crystal & symmetry & functional & volume [Å³ per atom] & measured \\
\hline
Mg2VI6 & P-31m & HSE06+D3 & 34.6 & - \\
wurtzite cadmium selenide & - & PET-OMAD-S+D3(BJ) (machine-learned potential) & 27.3 & volume 28.05 Å³/atom (diffraction) \\
In3GaTe2Se2 & Cm & HSE06+D3 & 31.8 & - \\
Sc$_4$SnC$_2$Se & P$\bar{6}$m2, no. 187 & PET-MAD-S 1.6 (machine-learned potential) & 17.3 & - \\
Ba4SnGeP4 & P21 & r²SCAN & 31.0 & - \\
Y-Cu-In compound Y$_4$CuIn & P2$_1$/m, no. 11 & r²SCAN & 27.0 & - \\
lutetium tantalate (LuTaO$_4$) & I4$_1$/a, no. 88 & PBEsol & 11.7 & LuTaO4 (P2/c): volume 11.92 Å³/atom (diffraction) \\
RuPt8 & I4/mmm & PET-OMat-S (machine-learned potential) & 15.4 & - \\
zirconium palladium arsenide ZrPd$_7$As$_2$ & I4/mmm, no. 139 & r²SCAN+D3(BJ)-ATM & 16.3 & - \\
Ba-Au-In compound Ba$_8$AuIn$_2$ & C2/m, no. 12 & r²SCAN+SOC & 44.8 & - \\
titanium chromium copper telluride Ti$_2$Cr$_2$CuTe$_8$ & Imm2, no. 44 & HSE06 & 26.7 & - \\
LaAg2Zn & R-3m & r²SCAN & 22.6 & - \\